r2SCAN+D3(BJ) gives Nb3MoS8 in R3m, No. 160 a formation energy of -1.22 eV per atom. DFT-r2SCAN predicts that Ta4GeP3 in C2, No. 5 has a density of 11.40 g/cm³, a mean distance to the nearest neighbour of 2.532 Å, a lattice constant a of 4.759 Å, a lattice constant b of 11.44 Å, a lattice constant c of 4.760 Å and a β of the conventional cell of 91.14 °. DFT-PBEsol predicts that ordered Ga0.4Al0.6 in R-3m, No. 166 has a resistivity from phonons at 300 K (in the basal plane) of 5.559 μΩ cm, a resistivity from phonons at 300 K (along c) of 4.605 μΩ cm, an electron-phonon coupling constant λ of 0.716 and an electrons' mean free path at 300 K of 10.88 nm. PET-OMAD-S (machine-learned potential) gives A7 antimony ([1-100]–[0001] shear strain: +3.38%) (remark: without LO-TO splitting) a highest zone-center phonon frequency of 134 cm⁻¹. As measured, unstrained Sb (R-3m) has a highest zone-centre phonon of 150.8 cm⁻¹ (single crystal, 290 K, femtosecond pump-probe reflectivity). DFT-PBEsol gives NaBC in P-6m2 a bulk modulus of 140 GPa. DFT-PBEsol predicts that Ta3Mo2 in R-3m, No. 166 has a density of states within about 0.2 eV of the Fermi level of 0.730 states/eV per atom, a shear modulus (Hill average) of 88.21 GPa, a Young's modulus (Hill average) of 235.4 GPa, an elastic constant C11 of 347.9 GPa, an elastic constant C12 of 184.9 GPa and an elastic constant C13 of 188.2 GPa. r2SCAN+D3(BJ) gives InGaS3 in Cmc21, No. 36 a lowest optical phonon at the zone centre (negative if imaginary) of 42.87 cm⁻¹. DFT-HSE06 gives Na2HgSiSe4 in I-42m a volume of 24.4 Å³ per atom.